Simulation summary

Task: estimate the r2SCAN+D3(BJ)-ATM result for cubic BaZrO₃ (space group Pm-3m).
Answer: volume 14.8 Å³ per atom
In the lab, it shows a volume of 14.73 Å³/atom (diffraction).

Q: What does DFT-r2SCAN give for monoclinic Ag1 Al1 Pb1 Te3 (space group Cm)?
A: The volume is 34.8 Å³ per atom.

Task: estimate the mBEEF result for orthorhombic ordered Hf₀.₇₅Ti₀.₂₅Ir (space group Imm2) ((100) biaxial strain, ε = -0.5%).
Answer: volume 16.1 Å³ per atom

Task: estimate the DFT-PBEsol result for 2H-YCuO₂ (+1.6% strain applied along the [0001] axis).
Answer: volume 15.1 Å³ per atom

Task: estimate the DFT-PBEsol result for Zn4S2SeTe (space group Pm) (+1.6% uniaxial strain along [100]).
Answer: volume 22.2 Å³ per atom

Task: estimate the r2SCAN+D3(BJ)-ATM result for rhombohedral F6 Ga1 Lu1 (space group R-3).
Answer: volume 13.9 Å³ per atom

Task: estimate the BEEF-vdW result for MgCdTe2 (space group R3m).
Answer: volume 36.0 Å³ per atom

Q: What does LAK give for Al6N5P (space group P31m) (-2.4% biaxial strain in the (0001) plane)?
A: The volume is 11.4 Å³ per atom.